DFT results

* hexagonal scandium aluminum nitride (ScAl2N3) (P63mc): r2SCAN meta-GGA minimum optical phonon frequency ω_min at the Γ point (imaginary modes negative) 75.04 1/cm, orientationally averaged electronic relative permittivity εr,∞ 5.060, static refractive index n(0) averaged over directions 2.249, birefringence Δn (ne − no) -0.014
* orthorhombic SiGe (Imm2): PET-MAD-S 1.6 (machine-learned potential) cell volume per atom 21.4 A^3/atom
* YGa2N3 (Cm): r2SCAN meta-GGA electron effective mass m* 0.18 m_e
* Sn3SiGe4 (P-43m), +1.2% biaxial strain in the (001) plane: GFN1-xTB (tight binding) strain energy per atom 1.908 meV atom⁻¹, ⟨σ∥⟩ (tension positive) 0.924 GPa
* P-copper tungsten sulfide, -3% isotropic strain within the (001) plane: PET-OMAD-S+D3(BJ) (machine-learned potential) strain energy per atom 16.74 meV atom⁻¹, ⟨σ∥⟩ (tension positive) -4.738 GPa
* 211 MAX phase Nb2AlC, -0.75% isotropic strain within the (0001) plane: DFT (PBE) ε⊥ (normal to the (0001) plane) 0.598 %
* orthorhombic cobalt nickel silicide (Co2Ni3Si10) (Immm), uniaxial strain ∥ [100]: -1.5%: r2SCAN meta-GGA (remark: doubtful: the average over energy may be far from the value at the Fermi level itself, and can even change the other way) electronic density of states near the Fermi level (within about 0.4 eV) 0.144 states/eV per atom
* GeSSe, free-standing 2D crystal, in the SnSSe lattice: HSE06 hybrid DFT theoretical minimum direct band gap 1.145 eV
* tetragonal cesium potassium magnesium selenide (CsKMgSe2) (P-4m2): HSE06@PBE theoretical minimum direct band gap 2.635 eV
* η2-AlCu: DFT (PBE) electronic density of states near the Fermi level (within about 0.2 eV) 0.213 states/eV per atom, structural energy difference relative to the P-1 form 0.56 meV atom⁻¹
* KY2AgO4 (C2/m), -2.4% biaxial strain in the (010) plane: DFT-LDA theoretical bandgap energy 2.07 eV
* PbSi4C2Ge3 (R3m), -1.2% biaxial strain in the (0001) plane: DFT-LDA electronic density of states near the Fermi level (within about 0.2 eV) 0.257 states/eV per atom
* Ba2BiTaO6 (R-3): r2SCAN+rVV10 (remark: without LO-TO splitting) top zone-centre optical mode 784 1/cm
* AlGa2N3 (Cc): HSE06 hybrid DFT theoretical minimum direct band gap 3.828 eV [expt.: AlGa2N3 (alloy, P63mc): band gap = 4.09 eV (film, photoluminescence peak)]
* orthorhombic metatelluric acid (P212121), -0.75% isotropic strain within the (001) plane: r2SCAN+D3(BJ) unit-cell edge length a 4.611 Å, lattice parameter b 7.634 Å, lattice parameter c 8.645 Å, mass density 4.226 g/cm^3, mean nearest-neighbor separation 1.323 Å, distance from hydrogen to the closest atom in its first coordination shell 0.986 Å
* orthorhombic PbAs2S4 (Pnma): DFT (PBE) unit-cell edge length a 9.467 Å, lattice parameter b 3.758 Å, lattice parameter c 18.53 Å, mass density 4.889 g/cm^3, mean nearest-neighbor separation 2.426 Å [expt.: a = 7.89, b = 4.19, c = 19.62 Å (diffraction, on the paper's own axes); PbAs2S4 (sartorite, P21/c): density = 5.1 g/cm³ (single crystal)]